When PbGe3Te4 in Pm is calculated with r2SCANh (remark: doubtful: it includes the strain energy of another functional's geometry), the energy relative to the R3m ordering is -7.822 meV atom⁻¹.
When SrCrF₆ in R3̄m, rhombohedral is calculated with LDA+SOC, the magnetization M is 0.25 μB per atom.
We ran DFT-PBEsol on Zn2CoSn in P63/mmc and found that its N(E) within ~0.2 eV of EF is 0.357 states/eV per atom.
We ran MS-B86bl on Al₄N₂AsSb in P4̄m2, tetragonal and found that its N(E) within ~0.2 eV of EF is 0.223 states/eV per atom.
When Li₂SiTeO₆ in R3, rhombohedral is calculated with hybrid DFT (HSE06), the effective mass of electrons is 0.64 m_e.
We ran hybrid DFT (HSE06) on PbMgSn₂S₄ in Cmmm, orthorhombic and found that its average volume per atom is 23.2 A^3/atom.
We ran SOGGA on YCo₃Ni₂ in P6/mmm, hexagonal (parallel (FM) spin order) and found that its N(E) within ~0.2 eV of EF is 1.248 states/eV per atom, its spin polarization ratio near the Fermi energy is -64.65 % and its largest atomic spin magnetic moment is 1.439 Bohr magnetons.
We ran SevenNet-0 (machine-learned potential) on scandium orthoniobate (ScNbO₄) in P4̄m2, tetragonal and found that its formation energy from the elements is -2.90 eV per atom.
We ran DFT-PBEsol on Cu₄In₄Se₇S in Imm2, orthorhombic (-3.6% strain along the [010] axis, no transverse cell relaxation) and found that its energy difference ΔE with respect to the unstrained lattice is 11.03 meV atom⁻¹ and its uniaxial stress (+ tensile, − compressive) is -3.990 GPa.
When TaVSi₂As₂ in P4mm, tetragonal is calculated with DFT (r2SCAN), the N(E) within ~0.2 eV of EF is 0.226 states/eV per atom.
We ran DFT (r2SCAN) on LaRuMnSi₂ in I4̄m2, tetragonal (remark: without LO-TO splitting) and found that its highest Γ-point phonon frequency is 360 cm^-1.
We ran PET-OMat-S (machine-learned potential) on LuMnOTe₂ in C2/m, monoclinic and found that its average volume per atom is 21.8 A^3/atom.
We ran DFT (LDA) on β-tellurium(VI) oxide (sheared by +6.75% between the [11̄00] and [112̄0] axes) and found that its calculated VBM–CBM gap is 1.35 eV. Experiment gives unstrained TeO3 (VF3-type rhombohedral (phase I, beta-TeO3), R-3c) a band gap of 3.25 eV (powder).
When CaInBr₃ in R3m, rhombohedral is calculated with DFT-PBEsol (remark: without LO-TO splitting), the highest Γ-point phonon frequency is 206 cm^-1.
We ran DFT-PBEsol on scandium orthotantalate (ScTaO₄) in P2₁, monoclinic (sheared by +4.5% between the [100] and [010] axes) and found that its effective mass of electrons is 1.99 m_e.
When NiRhAl₄ in Cmmm, orthorhombic is calculated with DFT (r2SCAN), the ρ is 5.514 g/cm³, the mean distance to the closest neighbouring atom is 2.571 Å, the a is 4.439 Å, the b is 8.219 Å, the unit-cell edge length c is 4.449 Å and the mean distance d_avg of the 14 nearest atoms from the Ni site is 2.771 Å.